Calculated properties

LuBC in Cmcm
functional: r2SCAN+rVV10
magnetic moment: 0.00 μB per atom

Li2WO4 in Pnma
functional: HSE06
calculated band gap: 6.49 eV
measured: Li2WO4 (R-3): optical gap = 4.1 eV (direct-transition Tauc fit, Kubelka-Munk Tauc plot)

Ca2In5Si in P4/mmm
functional: r2SCAN
bandwidth of hyperbolic dispersion: 0.00 eV
chroma √(a*² + b*²): 1
CIE L*: 92
a* (CIE 1976 L*a*b*): 0.00
b* value: 1
lowest plasma energy ħω_p over all polarisations: 6.99 eV

Cs5CuI4 in P4/m
functional: r2SCAN+rVV10
remark: without LO-TO splitting
maximum zone-center phonon frequency (no LO-TO splitting): 77 cm^-1

Ca3S2Br2 in R-3m
functional: a calculation of masses (PBEsol's bands fitted to HSE06's, without spin-orbit coupling)
HSE06 Fermi surface complexity factor for electrons: 7.4
m*_DOS,e (HSE06): 2.89 m0
m_e* (HSE06, lightest direction): 0.51 m0
minimum same-k energy spacing from the lowest conduction band to the next near the conduction band minimum in HSE06: 1.14 eV
assured electron complexity factor (HSE06): 7.4
assured electron DOS mass m_de calculated with the HSE06 hybrid functional: 2.89 m0

Na2PdH5 in P4/mmm
functional: isotropic Eliashberg theory in PBEsol
superconducting T_c within the isotropic approximation to Eliashberg theory: 0.0 K

ScAlTe in P4/nmm
functional: r2SCAN+rVV10
remark: the magnetic order is undecided
maximum on-site magnetic moment: 0.27 μ_B
magnetic polarization J: 0.12 T
Fermi-level spin polarization magnitude: 10 %
energy by which FM order is favored over the best competing order: 4 meV per magnetic atom

Hf2InC MAX phase in P63/mmc
functional: r2SCAN+rVV10
current spin polarisation (positive for majority spin): 0.0 %
root-mean-square Fermi speed ⟨v_F²⟩^(1/2): 7.14 10⁵ m/s
lowest intraband plasma frequency over all polarization directions: 2.08 eV
resistivity–mean free path product: 20.1 10⁻¹⁶ Ω m²
ρλ figure of merit along the optimum axis: 14.9 10⁻¹⁶ Ω m²
ρ × λ (worst-case axis): 66.2 10⁻¹⁶ Ω m²

Rb2MgGeBr6 in Pc
functional: r2SCAN+rVV10
volumetric mass density: 3.97 g/cm3
formation energy with respect to competing phases: 23 meV atom⁻¹
atomization energy per atom: 3.14 eV atom⁻¹

Tl2Ge2Te3 in R-3m
functional: r2SCAN+rVV10
magnetic moment: 0.00 μB per atom

Ca4Cd3H in I-4m2
functional: r2SCAN
volumetric mass density: 4.01 g/cm3
atomization energy per atom: 2.10 eV atom⁻¹

WMoSe2S2 in P-6m2
functional: HSE06 with spin-orbit coupling where it matters, averaged at 300 K
avg. m_h* at the HSE06 level: 0.61 m0

Li2Hg2S3 in I-4m2
functional: HSE06
volume: 21.4 A^3/atom

TlOCl in R-3m
functional: r2SCAN+rVV10
volume: 18.8 A^3/atom

TbSc4S5 in R-3m
functional: r2SCAN with the coupling to phonons
electronic heat capacity coefficient γ_el (r2SCAN functional): 16.66 mJ/(mol K²)

PdGeS in Pbca
functional: r2SCAN
magnetic moment: 0.00 μB per atom

Ba8Pt3 in R-3
functional: r2SCAN
planar-surface α_s: 52 %
visible light transmittance of a film 200 nm thick: 0.0 %
reflectance at 633 nm: 45 %
plasmonic quality factor −ε_1/ε_2 at 633 nm: 0.28
difference in reflectivity between polarization directions at a wavelength of 633 nm: 12 points

alpha-TeO2
functional: HSE06
calculated band gap: 4.15 eV
measured: band gap = 3.58 eV (powder, 295 K, diffuse reflectance)

SrCoO3 in I4/mmm
functional: r2SCAN
formation energy per atom: -1.95 eV atom⁻¹

Sr3Ga2N4 in Pnna
functional: r2SCAN
formation energy per atom: -0.79 eV atom⁻¹

Cd7In2Te10 in C2
functional: r2SCAN+rVV10
volumetric mass density: 5.75 g/cm3
formation energy with respect to competing phases: 7 meV atom⁻¹
atomization energy per atom: 2.58 eV atom⁻¹

CaMg5Sb4 in P-3m1
functional: r2SCAN+rVV10
volumetric mass density: 3.99 g/cm3
formation energy with respect to competing phases: 5 meV atom⁻¹
atomization energy per atom: 2.93 eV atom⁻¹

Sr3Hg6Cd5Te2 in R-3m
functional: r2SCAN+rVV10
formation energy per atom: -0.60 eV atom⁻¹

PaCo3B2 in P6/mmm
functional: PBEsol
magnetic moment: 0.00 μB per atom